Simulation summary

Within optB86b-vdW, trigonal Sn2CGe (P3m1, #156) is found to have a cell volume per atom of 21.7 Å^3/atom.

Within DFT-PBE, zinc-blende GaSb (F-43m) (+1% uniaxial strain along [001]) is found to have a cell volume per atom of 30.1 Å^3/atom.

tetragonal HfSnSe4 (P-4m2, #115) was studied in DFT-PBEsol, where its cell volume per atom equals 24.3 Å^3/atom.

Within HSEsol, a sheet of WTe2 (remark: doubtful: the step to a band edge, which was taken from another method's bands, may not hold here) is found to have a CBM depth below vacuum of 3.35 eV.

trigonal Pd3TeSe5 (P3m1, #156) was studied in PBE+D3(BJ), where its cell volume per atom equals 20.0 Å^3/atom.

MoWP2Br2 (P-6m2) was studied in LAK, where its mean density of states in a window of roughly ±0.2 eV centred on EF equals 1.008 states/eV per atom.

trigonal Mo3Ru6Ni (P3m1, #156) (+1.5% axial strain in the [1-100] direction) was studied in DFT-r2SCAN, where its mean density of states in a window of roughly ±0.2 eV centred on EF equals 1.001 states/eV per atom.

Within DFT-r2SCAN, orthorhombic FePtLiNi (Pmmm, #47) is found to have a magnetic moment per atom of 1.03 Bohr magnetons per atom.

hexagonal TaW2N3 (P-62c, #190) was studied in DFT-PBE, where its ΔEf equals -0.44 eV atom⁻¹.

Within SevenNet-l3i5 (machine-learned potential), monoclinic ordered GaP0.5As0.5 (Pm, #6) (Pm ordering, 44% unlike pairs) is found to have a relative energy taking the Pm atomic ordering with 56% unlike-species pairs as zero of 2.746 meV atom⁻¹.

Within DFT-PBEsol, BaPbZr2O6 (P4/mmm) (remark: doubtful) is found to have a hole conductivity effective mass (directional harmonic mean) of 1.511 mₑ.

β-titanium was studied in DFT-PBE, where its cell volume per atom equals 17.3 Å^3/atom. In experiments on it, the volume is 17.68 Å³/atom (298 K, diffraction).

monoclinic In2SbBr (Cm, #8) was studied in PBE+D3(BJ) (remark: doubtful), where its hole conductivity effective mass (directional harmonic mean) equals 0.524 mₑ.

Within GW (G₀W₀@PBE), trigonal AlBN2 (P3m1, #156) is found to have a calculated direct gap Eg,dir of 6.496 eV.

monoclinic ZrPtNi2Si4 (Pm, #6) (shear strain of +3% between the [010] and [001] directions) was studied in MACE-MPA-0 (machine-learned potential), where its energy relative to the unstrained structure equals 1.809 meV atom⁻¹ and its shear stress equals 1.289 GPa.

Within DFT-PBEsol, tetragonal BaPbGe2O6 (P4/mmm, #123) is found to have a C33 of 280.1 GPa, a C44 of 145.8 GPa, a Hill-averaged Poisson ratio of 0.224, a polycrystalline P-wave velocity of 6.211 km/s, a polycrystalline transverse sound velocity of 3.705 km/s and a ΘD (elastic) of 538.8 K.

A 2D slab of nickel(II) selenide (biaxial in-plane strain ε = +1%) was studied in DFT-PBE, where its mean density of states in a window of roughly ±0.2 eV centred on EF equals 1.219 states/eV per atom.

HfZr2TiO8 (C222) (+3% shear strain between [010] and [100]) was studied in PET-OMat-S (machine-learned potential), where its energy relative to the unstrained structure equals 1.183 meV atom⁻¹ and its shear stress equals 0.868 GPa.

tetragonal niobium monophosphide (I41md, #109) was studied in PET-OMAD-S (machine-learned potential), where its cell volume per atom equals 15.6 Å^3/atom.

monoclinic ordered Ge1.5Si1.5N4 (Pm, #6) was studied in DFT-PBE, where its length of lattice vector a equals 7.895 Å, its lattice constant b equals 3.026 Å, its c equals 7.923 Å, its D_calc equals 4.182 g/cc, its average nearest-neighbour interatomic distance equals 1.778 Å and its β angle of the conventional unit cell equals 119.7 °.

hexagonal HfVN2 (P-6, #174) was studied in TPSS (remark: doubtful: it includes the strain energy of another functional's geometry), where its ΔEf equals -1.24 eV atom⁻¹.

Within PET-OMat-S (machine-learned potential), hexagonal HfNi6Ge3Si3 (P-6m2, #187) is found to have a ΔEf of -0.40 eV atom⁻¹.

Within DFT-PBEsol, tetragonal Cu2NiPbS4 (I-4, #82) is found to have a length of lattice vector a of 5.416 Å, a c of 10.42 Å, a D_calc of 5.663 g/cc, an average nearest-neighbour interatomic distance of 2.252 Å, a d_min(S–first shell) of 2.171 Å and a largest S–ligand distance in the first coordination shell of 2.266 Å.

Within optB86b-vdW, La2ScAlO6 (P4/mmm) is found to have an electron effective mass m* of 0.64 mₑ.

Within DFT-r2SCAN, orthorhombic ordered InP0.5As0.25Sb0.25 (Amm2, #38) is found to have a cell volume per atom of 28.7 Å^3/atom.

hexagonal ordered Ba0.5Sr0.5ZrS3 (P-6m2, #187) (at 0.5 gigapascals) was studied in DFT-PBEsol, where its cell volume per atom equals 23.6 Å^3/atom.

monoclinic PdPtBr4 (Pc, #7) was studied in DFT (LDA), where its frequency of the lowest Γ-point optical mode (negative values denote imaginary frequencies) equals 47.72 cm^-1.

Within rev-vdW-DF2, orthorhombic Sn2NF (Pmn21, #31) (-3% axial strain in the [100] direction) is found to have an energy relative to the unstrained structure of 4.389 meV atom⁻¹ and a uniaxial stress (+ tensile, − compressive) of -2.309 GPa.

Within rVV10, trigonal ZrSnSe4 (P-3m1, #164) is found to have a cell volume per atom of 26.6 Å^3/atom.

Within DFT-PBEsol, SrCaRu2O6 (I-42m) is found to have a length of lattice vector a of 5.425 Å, a c of 7.872 Å, a D_calc of 6.104 g/cc, an average nearest-neighbour interatomic distance of 2.067 Å, a d_min(Ru–first shell) of 1.968 Å and a largest Ru–ligand distance in the first coordination shell of 1.974 Å.

RbPbI2Br (P4/mmm) (at 1 GPa) was studied in PET-OMat-S (machine-learned potential), where its cell volume per atom equals 46.2 Å^3/atom.

tetragonal tungstic oxide (P-421m, #113) was studied in DFT-r2SCAN, where its length of lattice vector a equals 7.593 Å, its c equals 3.891 Å, its D_calc equals 6.864 g/cc, its average nearest-neighbour interatomic distance equals 1.798 Å, its d_min(O–first shell) equals 1.776 Å and its largest O–ligand distance in the first coordination shell equals 2.011 Å. As measured, WO3 (α) has a density of 7.29 g/cm³ (theoretical (fully dense) density).